When a sheet of VSnSe4 is calculated with vdW-DF-cx (remark: doubtful), the spin polarization near the Fermi level is 58.88 % and the largest atomic spin magnetic moment is 1.033 Bohr magnetons.
When PdCuCo4 (P4/mmm, no. 123) is calculated with DFT (PBE), the spin polarization near the Fermi level is -78.16 % and the largest atomic spin magnetic moment is 1.902 Bohr magnetons.
We ran DFT (PBEsol) on ScFeO3 (P4mm, no. 99) (remark: not the ground state) and found that its spin polarization near the Fermi level is -18.90 % and its largest atomic spin magnetic moment is 3.770 Bohr magnetons. Measurements on ScFeO3 (R3c) find an ordered moment of 3.71 μB (for Fe, 5 K, neutron powder diffraction).
We ran DFT (PBE) on FePtSb (P-62m, no. 189) and found that its spin polarization near the Fermi level is -59.91 % and its largest atomic spin magnetic moment is 2.715 Bohr magnetons.